We ran r2SCANh on Cd4As2Br3 [No. 205] and found that its calculated E_g^dir is 1.97 eV.

We ran HSEsol on SiS2-type beryllium dibromide and found that its calculated E_g^dir is 6.67 eV.

When KH3Se2O6 (potassium trihydrogen selenite) [No. 60] (on the r2SCAN+rVV10 structure) is calculated with G0W0 from PBE, the calculated E_g^dir is 7.32 eV. In experiments on it, the optical gap is 4.88 eV (single crystal, 293 K, optical absorption edge).

When GaCl3 (gallium chloride) [No. 12] is calculated with LAK, the calculated E_g^dir is 4.81 eV.

We ran PBE0 on SrCd2Sb2 [No. 164] and found that its calculated E_g^dir is 1.18 eV.

We ran r2SCAN0 on Sr2CaWO6 [No. 14] (on the r2SCAN structure) and found that its calculated E_g^dir is 5.73 eV. In the lab, it shows a band gap of 3.6 eV (powder, diffuse reflectance).

When CaZn2N2 [No. 164] is calculated with B3LYP, the calculated E_g^dir is 2.12 eV. Measurements on it find a band gap of 1.92 eV (trigonal, isostructural to CaMg2N2, ceramic, 300 K, photoluminescence).

We ran PBE0 on chalcopyrite CdGeAs2 [I-42d] and found that its calculated E_g^dir is 1.00 eV. When it is measured, the band gap is 0.53 eV (chalcopyrite, 298 K).

When defect chalcopyrite cadmium gallium sulfide [No. 82] (on the r2SCAN structure) is calculated with G0W0 from PBE, the calculated E_g^dir is 3.43 eV. Experimentally, CdGa2S4 (I-4) has a smallest direct gap of 3.25 eV (thiogallate, 300 K, forbidden transition, optical).

We ran TASK on Tl3PS4 (thallium tetrathiophosphate) [No. 62] (on the r2SCAN+rVV10 structure) and found that its calculated E_g^dir is 3.06 eV. Measurements on it find a band gap of 2.2 eV (from P K emission and absorption edges, error 0.3 eV, X-ray emission and absorption).

We ran HSE06+D3 on perovskite sodium trifluoromanganate and found that its calculated E_g^dir is 5.06 eV.

We ran HSE06 on Ba6Al4(B6O13)(B6O14)(BO3)2 [P-1] (on the r2SCAN structure) and found that its calculated E_g^dir is 6.29 eV.

We ran PBE on olivine-type Tm2ZnS4 (remark: 4f levels left out) and found that its calculated E_g^dir is 2.39 eV. In experiments on it, the band gap is 3.6 eV (olivine type).

When hemimorphite (Zn4Si2O7(OH)2·H2O) is calculated with BLYP, the calculated E_g^dir is 3.32 eV.

We ran PBE on HgF2 [Fm-3m] and found that its calculated E_g^dir is 0.93 eV.

When DyGG garnet is calculated with HSEsol (remark: 4f levels left out), the calculated E_g^dir is 5.37 eV.

We ran r2SCANh on Ba2GaSe4 [No. 14] (on the r2SCAN+rVV10 structure) and found that its calculated E_g^dir is 1.89 eV. In the lab, it shows a band gap of 1.63 eV (UV/vis/NIR diffuse reflectance).

When Cr2(SO4)3 (chromic sulphate) [No. 148] is calculated with vdW-DF-cx, the calculated E_g^dir is 1.87 eV.

We ran QSGW on Li2SiO3 [Cmc21] (on the r2SCAN structure) and found that its calculated E_g^dir is 11.01 eV.

When defect chalcopyrite HgIn2Te4 [No. 82] (on the r2SCAN+rVV10 structure) is calculated with G0W0 from PBE, the calculated E_g^dir is 1.23 eV. Experiment gives HgIn2Te4 (I-4) a band gap of 0.86 eV.

We ran r2SCANh on LaCuOSe (lanthanum copper oxyselenide) [No. 129] and found that its calculated E_g^dir is 2.61 eV. Measurements on it find a band gap of 2.8 eV (powder, diffuse reflectance absorption edge).

We ran CAM-B3LYP on In6S7 (hexaindium heptasulfide) [No. 11] (on the r2SCAN structure) and found that its calculated E_g^dir is 3.27 eV. As measured, it has a band gap of 0.64 eV (single crystal, electrical conductivity and Hall coefficient against temperature).

When La3CuO2S3 [Pnma] (on the r2SCAN structure) is calculated with PBE0, the calculated E_g^dir is 2.53 eV.

We ran PBE on GdScS3 [No. 62] and found that its calculated E_g^dir is 1.24 eV. In the lab, it shows a band gap of 2.1 eV (optical band gap).

We ran RPBE on CdCl2-type cobaltous chloride (remark: it relaxed far from the starting structure) and found that its calculated E_g^dir is 0.64 eV. Experimentally, CoCl2 (R-3m) has an optical gap of 3.35 eV (single crystal, charge-transfer absorption edge).

When K2ReH9 [P-62m] is calculated with PBE0, the calculated E_g^dir is 7.28 eV.

We ran HISS on BaCrO4 [Pnma] (on the r2SCAN structure) and found that its calculated E_g^dir is 5.03 eV. When BaCrO4 (Pnma) is measured, the band gap is 2.63 eV (powder, UV-visible diffuse reflectance).

When Ag2MoI4O14 [No. 15] is calculated with r2SCAN0, the calculated E_g^dir is 4.64 eV.

When spinel tritin tetranitride [No. 227] is calculated with HSE06+D3, the calculated E_g^dir is 2.02 eV. When Sn3N4 (Fd-3m) is measured, the band gap is 1.55 eV (γ, spinel).

When NbF5 (niobium(V) fluoride) [No. 12] is calculated with r2SCAN+D3, the calculated E_g^dir is 5.55 eV.

We ran HSE06+D3 on zinc-blende CdS [F-43m] and found that its calculated E_g^dir is 2.20 eV. When it is measured, the band gap is 2.48 eV (cubic).

We ran rev-vdW-DF2 on CsOH (caesium hydroxide) [No. 36] and found that its calculated E_g^dir is 3.82 eV.